First-principles data

Crystal	Symmetry	Case	Theory	Remark	Result	experiment
KNiP3O9	R3, rhombohedral	-0.75% (11-20) biaxial strain	CHGNet 0.3.0 (machine-learned potential)	-	volume 15.0 Å³ per atom	unstrained KNiP3O9 (R3): volume = 14.58 Å³/atom (diffraction)
PbAl2TiO6	P-3m1, trigonal	-	r2SCAN	-	density of states within about 0.2 eV of the Fermi level 0.380 states/eV per atom; largest spin moment on one atom 0.000 μB	-
Be3La2P4	P-6m2	-	PBE	-	volume 22.4 Å³ per atom	-
Hg2SeTe	R3m	+1% uniaxial strain along [0001]	Stillinger-Weber (force field)	-	volume 31.0 Å³ per atom	-
Al2SeS	P-3m1, trigonal	-	PBE+D3(BJ)	-	volume 22.9 Å³ per atom	-
Cd4SSeTe2	Pm, monoclinic	+3% (001) biaxial strain	PBEsol	-	longest distance from Te to its first shell of neighbours 2.866 Å; strain normal to the (001) plane -3.231 %	-
Se	C2/m, monoclinic	pressure: 1 GPa	PBE+D3	-	volume 22.2 Å³ per atom	Se (P21/c) at ambient pressure: volume = 29.25 Å³/atom (150 K, diffraction)
CoNi3B2	Fmm2	-2% uniaxial strain along [001]	PBEsol	-	longest distance from Co to its first shell of neighbours 2.681 Å; mean transverse strain 0.616 %	-
BaPtGe	P213, cubic	constrained to the BaPtSi lattice	r2SCAN	-	density of states within about 0.4 eV of the Fermi level 0.248 states/eV per atom	-
SnSiC2	P-6m2, hexagonal	-	r2SCAN	doubtful: it includes the strain energy of another functional's geometry	formation energy 1.05 eV per atom	-
RuCuAl4	P4/nmm, tetragonal	-	PBE	-	density of states within about 0.4 eV of the Fermi level 0.425 states/eV per atom	-
LaPt3B	P6/mmm, hexagonal	+0.8% (0001) biaxial strain	PBE	-	computed band gap 0.00 eV	-